Calculated properties

At the r2SCAN level, Cd2 O1 S1 (space group P4/mmm) shows a calculated band gap of 0.60 eV. At the AM05 level, Ge1 Hf1 O8 Zr2 (space group P-42m) shows a calculated band gap of 3.76 eV. In experiments on bulk Zr0.5Ti0.5O2 (alloy, Pbcn), the band gap is 3.65 eV (diffuse reflectance at room temperature). At the HSE06 level, the (100) ordered Zr0.5Ti0.5O2 surface (space group Pmn2_1) (t_film = 5.8 Å) shows a calculated band gap of 5.80 eV. At the PBE level, the (100) La1 Sb1 Te1 surface (space group P4/nmm) (t_film = 8.8 Å) shows a calculated band gap of 0.20 eV.